First-principles data

PET-OMAD-S (machine-learned potential) predicts that TaAg3Pt5 [Imm2] has a θ$_{D}$ from elastic constants of 264.5 K.

r2SCAN predicts that Co$_{4}$Rh$_{3}$ (11$\bar{2}$0) [R3m] (6.5 Å thick) has a net magnetic moment μ of 1.5 μB per atom.

PBEsol predicts that BaMoSe$_{3}$W$_{2}$ [P2$_{1}$/m] has a volume of 22 Å^3/atom.

r2SCAN gives strontium pyroniobate (Sr$_{2}$Nb$_{2}$O$_{7}$) [C2/m] a formation energy of -3.1 eV/atom.

MS-B86bl predicts that a substitutional Ba impurity at the K site in AuBr$_{6}$K [P$\bar{1}$] (on 1 of 4 sublattice sites) (remark: doubtful: it includes the strain energy of another functional's geometry) has a substitution energy of -2.0 eV.

DD-PBE0 gives a neutral O vacancy (site 1 of 7) in Na2Ti6O13 [C2/m] (42-atom cell) a theoretical maximum gap around the Fermi energy of 3.162 eV, a theoretical E$_{LUMO}$ − E$_{HOMO}$ of 1.613 eV, a total spin magnetic moment of the cell of 2 μ_B and a maximum atom-resolved spin moment of 0.611 μ_B. In the lab, undoped Na2Ti6O13 (C2/m) shows a band gap of 3.5 eV (powder).

PBEsol predicts that a neutral Pb vacancy in Pb2CdS3 [Immm] (30-atom cell) has a theoretical maximum gap around the Fermi energy of 0.812 eV and a theoretical E$_{LUMO}$ − E$_{HOMO}$ of 0.000 eV.

SCAN0 gives a substitutional Se impurity at the O site in 2H delafossite silver aluminate (on 1 of 16 sublattice sites) a theoretical maximum gap around the Fermi energy of 3.293 eV and a theoretical E$_{LUMO}$ − E$_{HOMO}$ of 3.293 eV. In experiments on undoped AgAlO2 (β, cristobalite type), the band gap is 2.95 eV.

HISS gives the (100) face of avogadrite (potassium fluoroborate) (8.6 Å thick) an EA of 0.6 eV.

HSE06 gives Cd$_{2}$S$_{3}$Zn (10$\bar{1}$0) [P6$_{3}$mc] (3.5 Å thick) an average nearest-neighbour interatomic distance of 2.363 Å, a z$_{max}$ − z$_{min}$ of the slab's atomic positions of 1.930 Å and a minimum nearest-neighbour distance of 2.254 Å.

r2SCAN+D3(BJ) gives a neutral Ru-on-I antisite (site 2 of 5) in Y6RuI10 [P-1] (34-atom cell, from the pure elements) an energy of formation of 4.9 eV.

r2SCAN predicts that a substitutional Pb impurity at the Sb site in half-Heusler RuSbZr (12.5% Pb doping) has an a of 6.329 Å, an average nearest-neighbor distance at the 4-coordinate dopant site of 2.790 Å and a ΔV$_{atom}$/V$_{atom}$ of 0.697 %.

HSE06+D3(BJ) gives ordered In$_{0.75}$Ga$_{0.25}$Te$_{0.5}$S$_{0.5}$ [Pm] a theoretical band gap of 0.8 eV.

GW (G0W0 from r2SCAN) predicts that a neutral Zr-on-Sn antisite in Ba2ZrSnO6 [Fm-3m] (40-atom cell) has a theoretical maximum gap around the Fermi energy of 5.656 eV and a theoretical E$_{LUMO}$ − E$_{HOMO}$ of 5.656 eV. In the lab, undoped BaZr0.5Sn0.5O3 (alloy, Pm-3m) shows a band gap of 4.2 eV (UV-vis diffuse reflectance at room temperature).

PBEsol gives InMgN$_{3}$Si [Cc] a volume of 12 Å^3/atom.

optB88-vdW gives a substitutional As impurity at the S site (site 6 of 6) in NbS$_{3}$SeSn [P3m1] (on 1 of 18 sublattice sites) (remark: doubtful: it includes the strain energy of another functional's geometry) a substitution energy of 1.6 eV.

MACE-MPA-0 (machine-learned potential) gives CoIrNi$_{2}$Sc$_{4}$ [R$\bar{3}$m] a formation energy of -0.6 eV/atom.

r2SCAN gives a substitutional Bi impurity at the S site (next to 1 Co and 3 Cr) in CoCr$_{4}$GaS$_{8}$ [F$\bar{4}$3m] (on 1 of 32 sublattice sites) a total spin magnetic moment of the cell of 57 μ_B and a maximum atom-resolved spin moment of 3.091 μ_B.

PET-OMat-S (machine-learned potential) predicts that NbSiY [P4/nmm] (remark: without LO-TO splitting) has a highest-frequency Γ mode without LO–TO splitting of 298 1/cm.

HSE06 gives a substitutional Al impurity at the Zn site (next to 9 Ni and 3 Zn) in Ni$_{3}$Zn$_{4}$ [P6$_{3}$/m] (on 1 of 16 sublattice sites) a substitution energy of -1.1 eV.

PBEsol predicts that CaIn$_{4}$MgNi$_{2}$ (010) [Amm2] (10.5 Å thick) (remark: doubtful) has an average DOS within approximately ±0.2 eV of the Fermi level of 0.534 states/eV per atom.

r2SCAN gives Al substituting for In in φ-AgIn2 [I4/mcm] (1 in 16) (remark: doubtful) an average DOS within approximately ±0.4 eV of the Fermi level of 0.344 states/eV per atom.

PBEsol predicts that Bi$_{3}$CuO$_{6}$ [P2/m] (remark: doubtful) has a directional harmonic mean hole mass ⟨1/m$_{h}$*⟩⁻¹ of 2.022 m_e.

r2SCAN+D3(BJ) gives a substitutional Sb impurity at the Mo site (next to 3 S and 3 Se) in Mo$_{3}$NbS$_{4}$Se$_{4}$ [P$\bar{6}$m2] (16.7% Sb doping) an a of 3.307 Å, a unit cell dimension c of 25.41 Å, an average nearest-neighbor distance at the 6-coordinate dopant site of 2.686 Å and a ΔV$_{atom}$/V$_{atom}$ of 3.050 %.

r2SCAN predicts that L12 PtNi3 [Pm-3m] has an average DOS within approximately ±0.4 eV of the Fermi level of 1.139 states/eV per atom, a spin polarization near the Fermi level of -72.08 % and a maximum atom-resolved spin moment of 0.879 μ_B.

vdW-DF-cx gives a (0001)-oriented slab of Nb$_{4}$W$_{3}$ (around 13 Å thick, {111} surface in the parent cubic setting, substitutional Cr on the outermost W sites) a work function of 4.3 eV.

r2SCAN gives Pt$_{4}$Ru$_{5}$ (001) [I4/mmm] (3.8 Å thick) an average DOS within approximately ±0.2 eV of the Fermi level of 1.205 states/eV per atom.

r2SCAN+rVV10 gives BaNb$_{4}$O$_{6}$ [P4/mmm] an average DOS within approximately ±0.4 eV of the Fermi level of 0.231 states/eV per atom.

HSE06 predicts that ORuZr$_{3}$ (110) [Cmcm] (9.4 Å thick) has an average DOS within approximately ±0.2 eV of the Fermi level of 0.584 states/eV per atom.

r2SCAN gives CoNiSi$_{3}$Ta (11$\bar{2}$0) [R3m] (3.9 Å thick) a specific surface energy of 2.1 J/m2.

PBEsol+DMFT gives barium iron niobate (Ba$_{2}$FeNbO$_{6}$) [Fm$\bar{3}$m] (remark: not the ground state) a maximum long-time d-shell magnetic moment in the paramagnetic phase of 4.703 μ_B and a largest instantaneous d-shell magnetic moment of 4.731 μ_B.

LDA predicts that the (100) face of silver chloride (AgCl) [P4$_{2}$/mnm] (3.5 Å thick) has an EA of 4.2 eV. As measured, AgCl (Fm-3m) has an electron affinity of 3 eV.